rev-vdW-DF2 gives ScGe2SbTe5 (P3m1, #156) (+0.5% isotropic strain within the (10-10) plane) (remark: doubtful: the k-points may have missed a band edge, or a crossing of bands) a computed energy band gap of 0.42 eV.
HSE06 predicts that NbTaAg2O6 (R3, #146) (-3% isotropic strain within the (0001) plane) has a computed energy band gap of 2.78 eV.
SCAN predicts that CoTa (Pm-3m, #221) (remark: not the ground state) has a computed energy band gap of 0.00 eV.
HSE06@PBE gives γ-tin nitride a computed energy band gap of 1.20 eV. In experiments on it, the band gap is 1.6 eV (powder, soft X-ray absorption and emission spectroscopy).
PBE predicts that SiGe3 (P-4m2, #115) (+1.2% isotropic strain within the (001) plane) (remark: doubtful: the gap is so narrow that the bands may be crossed or inverted) has a computed energy band gap of 0.07 eV.
PW91 predicts that pyrite-type ruthenium ditelluride (remark: doubtful: so small a gap may close between the k-points) has a computed energy band gap of 0.02 eV. Measurements on it find a band gap of 0.39 eV (single crystal, optical absorption).
PBEsol gives Mo2Nb3ZrN6 (P3m1, #156) a computed energy band gap of 0.00 eV.
PBEsol gives CrWNb2N4 (Fmm2, #42) a computed energy band gap of 0.00 eV.